First-principles data

In experiments on AgInS2 (Pna21), the volume is 24.22 Å³/atom (diffraction). At the r²SCAN+D4 level, orthorhombic AIS shows a volume of 24.3 Å³ per atom. At the PBEsol+D3 level, Mg2Ga4SnGeN8 (space group Amm2) (remark: doubtful: it includes the strain energy of another functional's geometry) shows an energy of mixing from MgGa2SnN4 and MgGa2GeN4 in the Pmm2 structure of 3.900 meV/atom. According to DFT-PBEsol, the (100) surface of Ir3RhIn4 (space group I4/mmm) (6.9 Å film) has a calculated band gap of 0.00 eV. At the DFT-PBEsol level, a (100) slab of Nb7Mo (space group I4/mmm) (thickness t = 11.5 Å) shows a density of states within about 0.2 eV of the Fermi level of 1.101 states/eV per atom. According to DFT-PBEsol, a (001) slab of ScPd4Au5 (space group P-1) (thickness t = 18.2 Å) has a work function of 4.98 eV. At the DFT-r2SCAN level, a (100) slab of V5Sn (space group Cmmm) (thickness t = 8.7 Å) shows a work function of 4.80 eV. At the OFR2 level, the Va(Sn)⁰ defect (site 3 of 3) in SrNb6Sn6 (space group P6/mmm) (26-atom simulation cell, with respect to the elemental phases) shows a defect formation energy of 3.16 eV. At the DFT-r2SCAN level, the (110) surface of Mn2CoAl (space group P4mm) (4.0 Å film) (remark: doubtful: a reported test of magnetic order or of stability may not show what is said of it) shows a net moment of 2.25 μB per atom. According to r²SCAN+SOC, a neutral Ir vacancy in Mg4IrRh3 (space group R-3m) (32-atom cell) has a density of states within about 0.4 eV of the Fermi level of 0.699 states/eV per atom. According to vdW-DF3-opt2, the W(Ta) defect in tantalum heminitride (Ta2N) (space group P-31m) (1 out of 18) (remark: doubtful: it includes the strain energy of another functional's geometry) has a substitution energy of 1.27 eV. At the DFT-HSE06 level, Ta2V2GaGe (space group C2/m) shows a volume of 15.0 Å³ per atom. According to r²SCAN+D3(BJ), CsRbNa4AsP (space group C2) (remark: doubtful: it includes the strain energy of another functional's geometry) has an energy of formation of -0.47 eV per atom. As measured, Al2O3 (phase not stated) has a mean surface energy of 0.905 J/m² (polycrystal). At the mBEEF level, a (010) slab of aluminium oxide (Al2O3) (space group P2_1/c) (thickness t = 12.0 Å) (remark: doubtful: it includes the strain energy of another functional's geometry) shows a surface energy of 1.17 J/m². At the optB86b-vdW level, YbCr2Si2 (space group I4/mmm) (remark: 4f moments left out) shows a density of states within about 0.4 eV of the Fermi level of 0.871 states/eV per atom, a spin polarisation near the Fermi level of 10.07 % and a largest spin moment on one atom of 0.143 μB. At the DFT-r2SCAN level, a film with its surfaces parallel to the (10-10) planes of AuCu5 (thickness ≈ 12 Å, indexed as {11-20} in the underlying hexagonal cell, Zn substituted for the outermost Cu) shows a calculated band gap of 0.00 eV. According to DFT-r2SCAN, a (100) slab of Rb2OsCl4Br2 (space group I4/mmm) (thickness t = 10.7 Å) has a surface energy of 0.11 J/m². At the DFT-r2SCAN level, Ba2TlPCl2 (space group P-6m2) shows an energy of formation of -1.61 eV per atom. At the DFT-r2SCAN level, the Ge(Ga) defect (site 2 of 2) in manganese selenogallate (MnGa2Se4) (space group I-4) (with 25% germanium) shows a lattice constant a of 5.677 Å, a lattice constant c of 11.06 Å, a mean distance from the doped site to its 4 nearest neighbours of 2.534 Å and a change in volume per atom of 1.077 %. At the r²SCAN+SOC level, Cd substituting for In in MgHf4InC2 (space group P-6m2) (1 in 4) (remark: doubtful: it includes the strain energy of another functional's geometry) shows a substitution energy of 0.72 eV. At the DFT-HSE06 level, a (100) slab of RbKBi2O4 (space group C2) (thickness t = 13.1 Å) shows a mean distance to the nearest neighbour of 2.219 Å, a distance between the film's outermost nuclei of 11.88 Å and a shortest distance between two atoms of 2.049 Å. According to SevenNet-l3i5 (machine-learned potential), Sr3CaSn2O8 (space group Amm2) has an energy of formation of -2.36 eV per atom. According to DFT-r2SCAN, a neutral O vacancy in Ba2YbBiO6 (space group R-3) (30-atom cell, from the pure elements) (remark: doubtful) has a defect formation energy of 2.40 eV. According to DFT-PBEsol, the (010) surface of orthorhombic ZnGeN2 (space group Pna21) (6.4 Å film) has a surface energy of 1.80 J/m². According to revTPSS, V3Pd2 (space group I4/mmm) has a density of states within about 0.4 eV of the Fermi level of 0.897 states/eV per atom. At the SevenNet-l3i5 (machine-learned potential) level, BaAg2GeSe2S2 (space group Fmm2) (remark: doubtful: the cell and its end members may not have kept one structure) shows an energy of mixing from BaAg2GeS4 and BaAg2GeSe4 in the I-42m structure of 7.171 meV/atom. At the r²SCAN+D3(BJ)-ATM+SOC level, a (110) slab of LiNbOsSn (space group F-43m) (thickness t = 6.7 Å) shows a work function of 3.95 eV. According to DFT-PBEsol, a (100) slab of Cd3Hg2S4Te (space group Imm2) (thickness t = 8.5 Å) has an ionization potential of 5.34 eV. At the DFT (LDA) level, a 2D sheet of HfPtSe2Te2 (remark: doubtful) shows an ionization potential of 5.10 eV. At the DFT-PBEsol level, the (100) surface of NdOBr (space group P4/nmm) (4.0 Å film) shows a largest spin moment on one atom of 2.867 μB. At the DFT-r2SCAN level, the Ta(Nb)⁰ defect in TaNbGe4 (space group C2/m) (48-atom simulation cell, with respect to the elemental phases) shows a defect formation energy of 0.31 eV. According to DFT (LDA), Zr5Ti4Ir4 (space group I4/m) (remark: doubtful: it includes the strain energy of another functional's geometry) has an energy of formation of -0.60 eV per atom. At the DFT-r2SCAN level, SrNiGa3 (space group I4mm) shows a density of states within about 0.2 eV of the Fermi level of 0.470 states/eV per atom.